Simulation summary

| compound | space group | system | experiment | theory | V/N [Å³/atom] |
|---|---|---|---|---|---|
| Ga₄As₃Sb | #215 | - | - | r2SCAN | 24.2 |
| Ni₂La₂O₅ | #15 | - | - | PET-OMat-S (machine-learned potential) | 13.1 |
| delafossite copper indium oxide | - | -1% strain applied along the [1-100] axis | unstrained CuInO2 (R-3m): volume = 13.60 Å³/atom (diffraction) | PBEsol | 13.6 |
| Cu₃Sr₂O₅ | #71 | - | - | r2SCAN | 12.4 |
| Sn₅SSe₄ | #12 | at 3 GPa | - | r2SCAN | 25.4 |
| Ir₄Cr₃ | #139 | - | - | r2SCAN-L | 13.3 |
| Mn₂HfSr₃O₉ | #164 | - | - | r2SCAN | 11.8 |
| Nb₂Ta₂C₅ | #8 | - | - | r2SCAN | 12.1 |
| Cd3Zn3S2Se4 | Cm | - | - | HSE06 | 24.8 |
| In₅AlP₄Bi₂ | #156 | - | - | SevenNet-l3i5 (machine-learned potential) | 29.4 |
| Ni₂Si₃Ge | #224 | - | - | r2SCAN | 13.6 |
| InAlPAs | P3m1 | - | - | AM05 | 24.5 |
| CuAg₉ | #12 | +1% strain applied along the [001] axis | - | PBEsol | 16.2 |
| MoCrN₂ | #164 | - | - | PET-OMat-S (machine-learned potential) | 9.3 |
| Cd3Zn5Te8 | R3m | - | - | PBEsol | 30.2 |
| NbV4Rh | F-43m | - | - | LDA | 13.5 |